First-principles data

With HSE, we obtain for Cs3NbS4 in I-43m a calculated least direct gap of 3.38 eV.
With an independent-particle absorption spectrum (r²SCAN+rVV10, shifted to HSE06's gap), we obtain for KCuZrSe3 in Cmcm a birefringence at 589 nm of 1.064, a refractive index at 589 nm of 3.47 and a calculated height of the onset of absorption above the band gap of 0.06 eV.
With DD-RSH-CAM with spin-orbit coupling, we obtain for K2Hg3Se4 in Ibam a calculated band gap of 2.52 eV.
With r²SCAN, we obtain for K2CdO2 in Pbcn an energy of formation of -1.30 eV/atom.
With r²SCAN+rVV10, we obtain for NaZnP7 in P1 a volume of 19.9 Å³/atom.
Calculations on ThBi2Te in Cmcm with r²SCAN, from the optical spectrum yield a plasma energy of the free electrons of 3.05 eV.
With r²SCAN, from the optical spectrum, we obtain for Zr4RuPt in I422 (wavelength: 633, thickness: 10) a plasma energy of the free electrons of 3.44 eV.
Calculations on YbRu2P2 in I4/mmm with GGA-PBEsol yield a phonon-limited resistivity at 300 K of 10.6 μΩ cm.
With perturbation theory for the dielectric response (r²SCAN), we obtain for Sr2HfTe4 in Pbam an electronic permittivity behind the polarons of 7.97.
With PBEsol, from the optical spectrum, we obtain for CsSn5 in P6/mmm (wavelength: 633, thickness: 10) a plasma energy of the free electrons of 6.05 eV.
Calculations on Sr3CdZn5O9 in Cc with r²SCAN, for one domain at 0 K yield a size of the longitudinal piezoelectric coefficient d along c of 23.5 pC/N.
Calculations on BaAc2PdO5 in P4/mbm (element: Ba) with r²SCAN, harmonic yield a lowest optical phonon at Γ (negative if imaginary) by r2SCAN of 57 cm⁻¹, a highest phonon at Γ without the LO shift by r2SCAN of 641 cm⁻¹, a lowest phonon among the waves that double the cell (negative if imaginary) by r2SCAN of 24 cm⁻¹, a most imaginary phonon (negative, or 0 if there is none) by r2SCAN of 0 cm⁻¹, a top of the phonon spectrum by r2SCAN of 642 cm⁻¹ and a mean phonon frequency by r2SCAN of 243 cm⁻¹.
With r²SCAN, we obtain for ReTcB4 in P-6m2 a volume of 9.0 Å³/atom.
With r²SCAN, we obtain for CsGeAs3O6 in R3 a calculated band gap of 3.35 eV.
Calculations on Na2Al4O7 in P-31m with r²SCAN+rVV10 yield a density of 3.34 g/cm³, an energy above competing phases of 40 meV/atom and a cohesive energy of 5.87 eV/atom.
With HSE, we obtain for RbScTe2 in R-3m a calculated least direct gap of 2.27 eV and a calculated band gap with spin-orbit coupling of 1.27 eV.
With r²SCAN+rVV10, we obtain for Pt2SbTe2 in P63/mmc an energy of formation of -0.41 eV/atom.
With r²SCAN+rVV10, we obtain for double perovskite Ba2MgMoO6 a volume of 13.1 Å³/atom.
With r²SCAN+rVV10, we obtain for Zn4In3N5F2 in I-4m2 a volume of 13.8 Å³/atom.
Calculations on LiCdBO3 in P-6 with r²SCAN yield a volume of 10.8 Å³/atom. Measurements on it find a volume of 10.83 Å³/atom (diffraction).
Calculations on Bi2MgO6 in P42/mnm with r²SCAN yield a volume of 12.7 Å³/atom.
Calculations on Li5NCl2 in R-3m with r²SCAN yield a density of 1.82 g/cm³ and an energy above competing phases of 0 meV/atom.
With the Bethe-Salpeter equation (on r²SCAN's bands), we obtain for TaO2Br in Cmcm a binding energy of the lowest singlet exciton by the Bethe-Salpeter equation of 0.274 eV.
With the Bethe-Salpeter equation (on r²SCAN's bands, from G0W0's gap), we obtain for GeO2 in P41212 a calculated photon energy of the first bright exciton (counted from G0W0's gap) of 6.42 eV.